Calculated properties

Task: estimate the DFT-PBE result for Ba2YGaTe5 [Cmc21] (uniaxial [001] strain of -3.6%).
Answer: computed smallest direct gap 0.314 eV
In the lab, unstrained Ba2YGaTe5 (Cmc21) shows a band gap of 1.08 eV (powder, diffuse reflectance).